Simulation summary

Q: What does r2SCAN+rVV10 give for CsEuAsTe₃ [P2₁/c, monoclinic]?
A: The volume is 37.2 Å³ per atom.

Q: What does r2SCAN+rVV10 give for Sr₈As₅I [I-4, tetragonal]?
A: The volume is 30.8 Å³ per atom.

Q: What does r2SCAN give for Au₂Al [Pnnm, orthorhombic]?
A: The volume is 16.4 Å³ per atom.

Q: What does HSE06 give for orthorhombic CaGeO₃ perovskite?
A: The volume is 10.3 Å³ per atom.
Experimentally, it has a volume of 10.32 Å³/atom (diffraction).

Task: estimate the r2SCAN+rVV10 result for Pd₄PbGeAs₂ [Pm, monoclinic].
Answer: volume 17.8 Å³ per atom

Task: estimate the B3LYP result for In₈ZrSi₇O₂₈ [Cm, monoclinic].
Answer: volume 12.7 Å³ per atom

Q: What does r2SCAN+rVV10 give for Ga8Te12Se3 [C2/c]?
A: The volume is 29.4 Å³ per atom.

Task: estimate the r2SCAN+U result for MnBO₃ [C2/c, monoclinic].
Answer: volume 9.2 Å³ per atom

Q: What does r2SCAN+rVV10 give for Dy4Se3 [R-3m]?
A: The volume is 25.0 Å³ per atom.

Task: estimate the r2SCAN+U+rVV10 result for rhombohedral Bi₂Te₃ [R-3m, rhombohedral].
Answer: volume 35.1 Å³ per atom
As measured, it has a volume of 33.87 Å³/atom (diffraction).

Task: estimate the rev-vdW-DF2 result for TiBiH [P4/nmm].
Answer: volume 16.8 Å³ per atom

Task: estimate the optB86b-vdW result for Y₂O₂Se [P-3m1, trigonal].
Answer: volume 17.2 Å³ per atom

Q: What does r2SCAN give for cubic Zr₂C?
A: The volume is 17.5 Å³ per atom.

Q: What does HSE06 give for orthorhombic perovskite BaCeO₃ [Pnma, orthorhombic]?
A: The volume is 16.9 Å³ per atom.
As measured, it has a volume of 17.11 Å³/atom (diffraction).

Q: What does r2SCAN give for MnSn₃ [P-1, triclinic]?
A: The volume is 24.2 Å³ per atom.

Q: What does r2SCAN give for ErNiP [P6₃/mmc, hexagonal]?
A: The volume is 16.3 Å³ per atom.

Q: What does r2SCAN give for Mn₃Os₁₃ [Amm2, orthorhombic]?
A: The volume is 13.9 Å³ per atom.

Task: estimate the r2SCAN result for Ta₅Mo₄ [I4/mmm, tetragonal].
Answer: volume 16.8 Å³ per atom

Task: estimate the r2SCAN+rVV10 result for SrLa₂Te₄ [I-42d, tetragonal].
Answer: volume 33.2 Å³ per atom

Task: estimate the r2SCAN result for Cs₂HgTe [Fm-3m, cubic].
Answer: volume 45.5 Å³ per atom

Task: estimate the r2SCAN result for YB₁₂ [Fm-3m, cubic].
Answer: volume 8.1 Å³ per atom
In experiments on it, the volume is 8.11 Å³/atom (diffraction).

Q: What does r2SCANh give for Mg16Sn15GeO48 [R3]?
A: The volume is 11.1 Å³ per atom.

Task: estimate the r2SCAN result for Zr₄CN₃ [C2/m, monoclinic].
Answer: volume 12.3 Å³ per atom

Q: What does r2SCAN give for TaMo₄ [I4/m, tetragonal]?
A: The volume is 16.0 Å³ per atom.

Q: What does r2SCAN give for ordered Hg₀.₆Cd₀.₄ [Fdd2, orthorhombic]?
A: The volume is 24.9 Å³ per atom.

Q: What does PBE0 give for Ca7ScF16 [Fm-3m]?
A: The volume is 13.4 Å³ per atom.

Q: What does r2SCAN+U give for Na₂NiSiO₄ [Pc, monoclinic]?
A: The volume is 12.6 Å³ per atom.

Q: What does r2SCAN give for Y₄TiN₄ [R-3m, rhombohedral]?
A: The volume is 15.3 Å³ per atom.

Q: What does r2SCAN+rVV10 give for face-centered cubic Sr?
A: The volume is 56.2 Å³ per atom.
In experiments on it, the volume is 56.32 Å³/atom (diffraction).

Task: estimate the HSEsol result for Mg₇HgCd₂₄Te₃₂ [Fmm2, orthorhombic].
Answer: volume 33.8 Å³ per atom

Task: estimate the r2SCAN result for SrTi₂Nb₂O₆ [P4/mmm, tetragonal].
Answer: volume 12.2 Å³ per atom

Task: estimate the r2SCAN+U result for Cu₂₃SnO₂₄ [P-1, triclinic].
Answer: volume 10.5 Å³ per atom